First-principles data

PtPdS₂ (Pmna), temperature: 300 / HSE / largest eigenvalue of the κl tensor at 300 K (HSE06 + BTE): 55.32 W/(m K) / average isotopically pure lattice thermal conductivity at 300 K (BTE, HSE06): 55.98 W/(m K) / Γ_4ph/Γ_total of heat-carrying modes (300 K, BTE, HSE06): 9.0 % / MFP below which phonons contribute 50% of κ_lat at 300 K (HSE06, BTE): 183.6 nm / phonon thermal conductivity along a at 300 K from the BTE with HSE06 force constants: 48.73 W/(m K) / κ_lat along the b axis at 300 K from the phonon Boltzmann equation in HSE06: 50.51 W/(m K)
GaAlP2 (I-42d), temperature: 300 / HSE / largest eigenvalue of the κl tensor at 300 K (HSE06 + BTE): 46.92 W/(m K) / average isotopically pure lattice thermal conductivity at 300 K (BTE, HSE06): 46.91 W/(m K) / Γ_4ph/Γ_total of heat-carrying modes (300 K, BTE, HSE06): 5.9 % / MFP below which phonons contribute 50% of κ_lat at 300 K (HSE06, BTE): 889.3 nm / phonon thermal conductivity along a at 300 K from the BTE with HSE06 force constants: 45.59 W/(m K) / κ_lat along the b axis at 300 K from the phonon Boltzmann equation in HSE06: 45.59 W/(m K)
trirutile zinc antimonate, temperature: 300 / HSE / largest eigenvalue of the κl tensor at 300 K (HSE06 + BTE): 20.06 W/(m K) / average isotopically pure lattice thermal conductivity at 300 K (BTE, HSE06): 20.39 W/(m K) / Γ_4ph/Γ_total of heat-carrying modes (300 K, BTE, HSE06): 5.7 % / MFP below which phonons contribute 50% of κ_lat at 300 K (HSE06, BTE): 72.6 nm / phonon thermal conductivity along a at 300 K from the BTE with HSE06 force constants: 19.74 W/(m K) / κ_lat along the b axis at 300 K from the phonon Boltzmann equation in HSE06: 19.74 W/(m K)
zinc oxide (P4₂/mnm), temperature: 300 / HSE / largest eigenvalue of the κl tensor at 300 K (HSE06 + BTE): 36.81 W/(m K) / average isotopically pure lattice thermal conductivity at 300 K (BTE, HSE06): 35.19 W/(m K) / Γ_4ph/Γ_total of heat-carrying modes (300 K, BTE, HSE06): 10.7 % / MFP below which phonons contribute 50% of κ_lat at 300 K (HSE06, BTE): 152.0 nm / phonon thermal conductivity along a at 300 K from the BTE with HSE06 force constants: 30.95 W/(m K) / κ_lat along the b axis at 300 K from the phonon Boltzmann equation in HSE06: 30.95 W/(m K); vs experiment: ZnO (P63mc): thermal conductivity = 42 W/(m K) (in the basal plane, 295 K, time-domain thermoreflectance)
aluminum nitride, temperature: 300 / HSE / largest eigenvalue of the κl tensor at 300 K (HSE06 + BTE): 343.68 W/(m K) / average isotopically pure lattice thermal conductivity at 300 K (BTE, HSE06): 333.49 W/(m K) / Γ_4ph/Γ_total of heat-carrying modes (300 K, BTE, HSE06): 2.0 % / MFP below which phonons contribute 50% of κ_lat at 300 K (HSE06, BTE): 260.4 nm / phonon thermal conductivity along a at 300 K from the BTE with HSE06 force constants: 343.68 W/(m K) / κ_lat along the b axis at 300 K from the phonon Boltzmann equation in HSE06: 343.68 W/(m K); vs experiment: thermal conductivity = 170 W/(m K) (packaging ceramic)
WAlO₄ (C2/m), temperature: 300 / HSE / largest eigenvalue of the κl tensor at 300 K (HSE06 + BTE): 44.79 W/(m K) / average isotopically pure lattice thermal conductivity at 300 K (BTE, HSE06): 32.15 W/(m K) / Γ_4ph/Γ_total of heat-carrying modes (300 K, BTE, HSE06): 3.0 % / MFP below which phonons contribute 50% of κ_lat at 300 K (HSE06, BTE): 69.6 nm / phonon thermal conductivity along a at 300 K from the BTE with HSE06 force constants: 24.29 W/(m K) / κ_lat along the b axis at 300 K from the phonon Boltzmann equation in HSE06: 44.79 W/(m K)
NiAg₂TeO₆ (R3), temperature: 300 / HSE / largest eigenvalue of the κl tensor at 300 K (HSE06 + BTE): 3.34 W/(m K) / average isotopically pure lattice thermal conductivity at 300 K (BTE, HSE06): 2.63 W/(m K) / Γ_4ph/Γ_total of heat-carrying modes (300 K, BTE, HSE06): 11.9 % / MFP below which phonons contribute 50% of κ_lat at 300 K (HSE06, BTE): 4.6 nm / phonon thermal conductivity along a at 300 K from the BTE with HSE06 force constants: 3.34 W/(m K) / κ_lat along the b axis at 300 K from the phonon Boltzmann equation in HSE06: 3.34 W/(m K)
chalcopyrite BeCN₂, temperature: 300, grain: 20 / HSE / largest eigenvalue of the κl tensor at 300 K (HSE06 + BTE): 525.64 W/(m K) / average isotopically pure lattice thermal conductivity at 300 K (BTE, HSE06): 514.23 W/(m K) / Γ_4ph/Γ_total of heat-carrying modes (300 K, BTE, HSE06): 1.4 % / MFP below which phonons contribute 50% of κ_lat at 300 K (HSE06, BTE): 260.3 nm / phonon thermal conductivity along a at 300 K from the BTE with HSE06 force constants: 497.87 W/(m K) / κ_lat along the b axis at 300 K from the phonon Boltzmann equation in HSE06: 497.87 W/(m K)
Pt₃MnO₆ (Cmmm), temperature: 300 / HSE (remark: without scattering by spins) / largest eigenvalue of the κl tensor at 300 K (HSE06 + BTE): 43.95 W/(m K) / average isotopically pure lattice thermal conductivity at 300 K (BTE, HSE06): 33.34 W/(m K) / phonon thermal conductivity along a at 300 K from the BTE with HSE06 force constants: 32.35 W/(m K) / κ_lat along the b axis at 300 K from the phonon Boltzmann equation in HSE06: 22.94 W/(m K) / lattice part of the thermal conductivity parallel to c at 300 K (Boltzmann transport theory, HSE06 hybrid DFT): 43.95 W/(m K)
Sc₂LaBaTlSe₂S₄ (Cmmm) / HSE / largest eigenvalue of the κl tensor at 300 K (HSE06 + BTE): 1.33 W/(m K)
CsNaV2Si4O12 (C2/m), temperature: 300 / HSE (remark: without scattering by spins) / largest eigenvalue of the κl tensor at 300 K (HSE06 + BTE): 15.51 W/(m K) / average isotopically pure lattice thermal conductivity at 300 K (BTE, HSE06): 10.54 W/(m K) / phonon thermal conductivity along a at 300 K from the BTE with HSE06 force constants: 15.50 W/(m K) / κ_lat along the b axis at 300 K from the phonon Boltzmann equation in HSE06: 14.40 W/(m K) / lattice part of the thermal conductivity parallel to c at 300 K (Boltzmann transport theory, HSE06 hybrid DFT): 2.07 W/(m K)
Mn₄HgBa₆O₁₅ (R32), temperature: 300 / HSE (remark: without scattering by spins) / largest eigenvalue of the κl tensor at 300 K (HSE06 + BTE): 1.80 W/(m K) / average isotopically pure lattice thermal conductivity at 300 K (BTE, HSE06): 1.32 W/(m K) / phonon thermal conductivity along a at 300 K from the BTE with HSE06 force constants: 1.07 W/(m K) / κ_lat along the b axis at 300 K from the phonon Boltzmann equation in HSE06: 1.07 W/(m K) / lattice part of the thermal conductivity parallel to c at 300 K (Boltzmann transport theory, HSE06 hybrid DFT): 1.80 W/(m K)